- ThCN in C2/m, -2% biaxial strain in the (100) plane: r2SCAN strain energy 4.535 meV per atom, mean in-plane stress σ∥ (positive = tensile) -2.396 GPa
- AlInN2 in P4/nmm: PBE E_f -0.25 eV/atom
- rock-salt HfN, +2.25% isotropic strain within the (001) plane: PBE (remark: without LO-TO splitting) highest optical phonon frequency at Γ 498 cm-1
- Sn3Ge5C2 in Imm2, -3% isotropic strain within the (001) plane: PBE strain energy 15.11 meV per atom, mean in-plane stress σ∥ (positive = tensile) -3.341 GPa
- CrP in P63/mmc, started as wurtzite: PBEsol density of states within about 0.2 eV of the Fermi energy 0.832 states/eV per atom, spin polarization around the Fermi energy 41.67 %, max. atomic spin moment ms 1.065 μ_B, relative energy vs. the Pnma polymorph 584.4 meV per atom
- BaSrHfTiO6 in P42/mmc: optB88-vdW computed band gap 2.42 eV
- β-quartz GeO2: r2SCAN me* 0.39 m_0
- cubic Ba2BiSbO6, -1.2% isotropic strain within the (001) plane: PBE direction-averaged hole mass mh (harmonic mean) 0.663 m_0, strain energy 4.270 meV per atom, mean in-plane stress σ∥ (positive = tensile) -3.355 GPa
- CoNiGeSi in P21, +2.4% [010] uniaxial strain: PBE maximum distance from Co to its first-shell neighbors 2.887 angstrom, average transverse strain -0.761 %
- bcc Mo: PBE density of states within about 0.2 eV of the Fermi energy 0.618 states/eV per atom, avg. Fermi velocity vF 8.074 10⁵ m/s
- calcite-type AlBO3 in R-3c: WC volume 8.0 Å³ per atom [observed: volume 7.91 Å³/atom (diffraction)]
- Zr3Se in P6322: PBE E_f -0.42 eV/atom
- HfGeSi4N8 in R3m, -2% isotropic strain within the (10-10) plane: LDA cell parameter along the c axis 13.78 angstrom, mass per unit volume 6.259 g/cm³, mean nearest-neighbour distance 1.832 angstrom, minimum distance from Hf to its nearest neighbors 2.033 angstrom, maximum distance from Hf to its first-shell neighbors 2.091 angstrom, out-of-plane strain ε⊥ for the (10-10) orientation 1.192 %
- VSe2, two-dimensional structure, -1% uniaxial strain along the shortest lattice vector: PBEsol (remark: not the ground state; doubtful) density of states within about 0.2 eV of the Fermi energy 0.745 states/eV per atom, spin polarization around the Fermi energy -10.84 %, max. atomic spin moment ms 0.226 μ_B
- As2SeS2, two-dimensional structure, in-plane εxx = εyy = -1%: PBE direction-averaged hole mass mh (harmonic mean) 0.809 m_0, strain energy 0.858 meV per atom, average in-plane stress (tensile positive) -0.234 N/m
- β-SrSi2 in I41/amd, -2.4% [001] uniaxial strain: PBEsol density of states within about 0.2 eV of the Fermi energy 0.289 states/eV per atom, strain energy 5.929 meV per atom, uniaxial stress (tension positive) -3.667 GPa
- La3TiAl2O9 in P4/mmm: r2SCAN (remark: doubtful: it includes the strain energy of another functional's geometry) E_f -3.61 eV/atom
- wurtzite CdTe in P63mc: SevenNet-0 (machine-learned potential) wavenumber of the lowest-lying optical phonon at the Brillouin zone centre (negative if imaginary) 30.35 cm-1
- MnPtNi2 in Pmm2, -1% isotropic strain within the (001) plane: SevenNet-0 (machine-learned potential) strain energy 1.477 meV per atom, mean in-plane stress σ∥ (positive = tensile) -1.969 GPa
- CaPd2Ge2 in I4/mmm, +3% biaxial strain in the (001) plane, other dimensions held: PBEsol density of states within about 0.2 eV of the Fermi energy 0.526 states/eV per atom, strain energy 17.34 meV per atom, mean in-plane stress σ∥ (positive = tensile) 4.834 GPa
- Si3C2Ge in I-4m2: r2SCAN E_f 0.28 eV/atom
- stannite Cu2ZnSnSe4: PET-MAD-S 1.6+D3(BJ) (machine-learned potential) E_f -0.46 eV/atom [observed: Cu2ZnSnSe4 (I-4): formation enthalpy -391.91 kJ/mol (298 K, calorimetry from elements)]
- Zr2TiN3 in P2/m: PET-OMAD-S (machine-learned potential) volume 11.0 Å³ per atom
- Sn3ZnO4 in Pmm2, -2.25% isotropic strain within the (001) plane: r2SCAN+rVV10 computed minimum direct band gap 1.702 eV